With PBEsol, we obtain for Al6As3PSb2 [C2] an enthalpy of formation of -0.3 eV per atom.

With PBE, we obtain for VMo2NbO8 [Cmm2] an enthalpy of formation of -2.2 eV per atom.

With PBEsol, we obtain for CoRuCu2Al8 [I4/mmm] an enthalpy of formation of -0.2 eV per atom.

With SevenNet-l3i5 (machine-learned potential), we obtain for PrFe2GaSb [I4mm] (remark: doubtful: it relaxed to a cell whose proportions differ from the given one's by over 8%) an enthalpy of formation of -0.3 eV per atom.

With PET-MAD-S 1.6 (machine-learned potential), we obtain for L10 TiAl an enthalpy of formation of -0.5 eV per atom. Measurements on TiAl (P4/mmm) find a formation enthalpy of -72.7 kJ/mol.

Calculations on RhCo2 [P-3m1] with PBEsol (remark: doubtful: it includes the strain energy of another functional's geometry) yield an enthalpy of formation of 0.1 eV per atom.

Calculations on 2H-GaSb with PBE+D3(BJ) (remark: doubtful: it includes the strain energy of another functional's geometry) yield an enthalpy of formation of -0.1 eV per atom. Measurements on GaSb (F-43m) find a formation enthalpy of -41.8 kJ/mol (298 K).

With LDA, we obtain for TiSiN2S [Cm] (remark: doubtful: it includes the strain energy of another functional's geometry) an enthalpy of formation of -1.3 eV per atom.

Calculations on LaPt2Si2 [P4/nmm] with r2SCAN yield an enthalpy of formation of -1.2 eV per atom.

Calculations on B4PN3 [Cm] with MACE-MPA-0 (machine-learned potential) yield an enthalpy of formation of -0.5 eV per atom.

Calculations on a 2D form of YCI [C2/m] (1 layer) with LDA yield an enthalpy of formation of -1.1 eV per atom.

With MACE-MPA-0+D3(BJ) (machine-learned potential), we obtain for HfSnSi2O8 [I-4m2] an enthalpy of formation of -2.9 eV per atom.

Calculations on Cd2Hg4S3Te3 [P3m1] with PBE+D3(BJ) (remark: doubtful: it includes the strain energy of another functional's geometry) yield an enthalpy of formation of -0.3 eV per atom.

Calculations on Hf2ZrS4Se2 [C2/m] with PET-OMat-S+D3(BJ) (machine-learned potential) yield an enthalpy of formation of -1.6 eV per atom.

Calculations on HfIr3Rh3As4 [Amm2] with r2SCAN (remark: doubtful: it includes the strain energy of another functional's geometry) yield an enthalpy of formation of -0.4 eV per atom.

Calculations on a 2D form of ordered BiBr0.5I2.5 [Cm] (1 layer) with PET-OMat-S+D3(BJ) (machine-learned potential) yield an enthalpy of formation of -0.8 eV per atom.

Calculations on a 2D form of AlSe [C2/m] (1 layer) with rev-vdW-DF2 yield an enthalpy of formation of -0.6 eV per atom.

Calculations on BaCaSn2O6 [Fm-3m] with SevenNet-0 (machine-learned potential) yield an enthalpy of formation of -2.2 eV per atom.

With PBE, we obtain for Sn2GeSi3N8 [Pm] (remark: doubtful) an enthalpy of formation of -0.3 eV per atom.

With PBE, we obtain for GaSc2N3 [P-3m1] an enthalpy of formation of -1.3 eV per atom.

Calculations on a 2D form of HfZrTiSe6 [P312] (1 layer) with vdW-DF-cx (remark: doubtful: it includes the strain energy of another functional's geometry) yield an enthalpy of formation of -1.2 eV per atom.

Calculations on a sheet of SnPtS2Se2 [C2/m] (1 layer) with PET-OMat-S+D3(BJ) (machine-learned potential) yield an enthalpy of formation of -0.3 eV per atom.

With PBEsol, we obtain for a 2D form of SnGeTe3Se an enthalpy of formation of 0.0 eV per atom.

Calculations on CuAu7 [Fm-3m] with MACE-MPA-0 (machine-learned potential) yield an enthalpy of formation of 0.0 eV per atom.